With HSE06, we obtain for Fe5PtPdNi3 (P4mm) a magnetic moment per atom of 1.88 μB per atom.
Calculations on a (100) surface slab of FeScSi (~10 Å thick, indexed on the ordered crystal's axes) with r2SCAN (remark: doubtful) yield a work function φ of 3.93 eV.
With AM05, we obtain for the neutral point defect Al_Ag (site 3 of 3) in tetragonal Ag5Al (P4/mmm) (24-site supercell) a density of states within about 0.4 eV of the Fermi energy of 0.256 states/eV per atom.
With M06-2X, we obtain for the neutral point defect Xe_i in tetragonal Bi2ILaO4 (P4/mmm) (32-site supercell) a theoretical widest DOS gap near the Fermi level EF of 3.311 eV and a theoretical HOMO-LUMO gap of 3.311 eV.
With HSE06, we obtain for the point defect Ge_Al in trigonal silver aluminium sulfide (P3m1) (doped with 11.1% germanium) (remark: doubtful) a theoretical widest DOS gap near the Fermi level EF of 1.252 eV. Experimentally, undoped AgAlS2 (I-42d) has a band gap of 3.13 eV (single crystal, room-temperature gap).
With LDA, we obtain for monoclinic Ge4Pd2Sc3 (C2/m) a density of states within about 0.4 eV of the Fermi energy of 0.420 states/eV per atom.
With PBEsol, we obtain for the point defect Co_Ru in monoclinic La2LiO6Ru (C2/m) (site fraction 1/4) (remark: not the ground state) an energy of substitution of 0.53 eV.
Calculations on a freestanding sheet of monoclinic I2S2Zr (C2/m) (4-layer-thick film) with r²SCAN+D3(BJ)-ATM yield an energy of cleavage of 0.17 J/m^2.
With r2SCAN, we obtain for the neutral point defect B_i in rhombohedral B2O6RaSn (R-3) (relative to the pure elements, supercell of 40 atoms) (remark: doubtful: the cell's symmetry or starting geometry may have kept it from a lower structure) an E_form of 7.18 eV.
Calculations on the point defect Sb_Te (site 1 of 6) in monoclinic ordered Sn0.375Ge0.625Se0.25Te0.75 (Cm) (site fraction 1/18) with r2SCAN yield an a of 7.939 angstrom, a b lattice parameter of 4.202 angstrom, a unit cell dimension c of 27.67 angstrom, an average of the 6 shortest interatomic distances from the doping site of 3.082 angstrom and an atomic volume change ΔΩ/Ω0 of -0.221 %.
Calculations on NiCr2Te4 (I41/amd) with PBEsol+DMFT yield a largest persistent d-electron local moment in the paramagnet of 3.194 μB and a maximum instantaneous local moment of a d shell of 3.440 μB.
With PBEsol, we obtain for a neutral Sb vacancy (site 3 of 3) in In2GaAl3Sb6 (P-4m2) (24-atom cell) a theoretical HOMO-LUMO gap of 0.000 eV.
With HSE06, we obtain for substitutional vanadium on the Al site in AlCTi2 MAX phase (site fraction 1/8) (remark: doubtful) an energy of substitution of 1.52 eV.
Calculations on monoclinic Au3C6KNa2 (C2/m) with PET-OMat-S (machine-learned potential) yield a volume of 21.1 Å^3/atom.
Calculations on Ag substituting for Cd in Cd2SnO4 (Pbam) (1 in 8) with WC yield a cell spin magnetic moment of 1 μB and a largest local spin magnetic moment μ_spin of 0.373 μB.
With PBEsol, we obtain for rhombohedral Ba8O22V7 (R-3m) (remark: doubtful: the average over energy may be far from the value at the Fermi level itself, and can even change the other way) a density of states within about 0.4 eV of the Fermi energy of 0.341 states/eV per atom.